Calculated properties

Q: What does DFT-r2SCAN give for TaN (tantalum nitride) in P6₃/mmc, hexagonal?
A: The density of states within about 0.2 eV of the Fermi energy is 0.146 states/eV per atom.

When Ti (P63/mmc) is measured, the Poisson's ratio is 0.34 (>99% purity), the longitudinal speed of sound is 5.99 km/s (298 K), the transverse speed of sound is 3.12 km/s (at room temperature) and the Debye temperature is 420 K (low-temperature value).
Q: What does revTPSS give for fcc titanium?
A: The elastic constant C44 is 66.46 GPa, the Poisson's ratio (Voigt–Reuss–Hill average) is 0.338, the polycrystalline P-wave velocity is 6.074 km/s, the vt (polycrystal) is 3.002 km/s and the Debye characteristic temperature from elastic data is 390.8 K.

Task: estimate the DFT-HSE06 result for a freestanding sheet of PbSe (lead selenide) (on the lattice of SnSe).
Answer: IP 4.38 eV

Task: estimate the r2SCAN+rVV10 result for a freestanding sheet of ZrHf₂S₂Se₄ (+2.25% uniaxial strain in its plane, at right angles to a shortest lattice vector) (remark: doubtful).
Answer: effective mass of electrons 0.44 m_0

Q: What does DFT-PBE give for NaTiSi2O6 in C2/c (+0.75% uniaxial strain along [100])?
A: The magnetization M is 0.10 Bohr magnetons per atom.

Q: What does DFT-PBEsol give for lead zirconium titanium oxide (Pb₃ZrTi₂O₉) in P4mm, tetragonal?
A: The effective mass of electrons is 0.80 m_0.

Q: What does DFT-PBE give for tantalum tungsten molybdenum phosphide (TaWMoP₃) in Amm2, orthorhombic (-1.2% uniaxial strain along [100])?
A: The cell volume per atom is 15.1 Å³ per atom.

As measured, BP (F-43m) has a smallest direct gap of 4.25 eV (film, photo- and electroreflectance).
Task: estimate the GW (G₀W₀@PBE) result for wurtzite boron phosphide in P6₃mc, hexagonal (+0.5% biaxial strain in the (0001) plane).
Answer: theoretical smallest direct gap 3.581 eV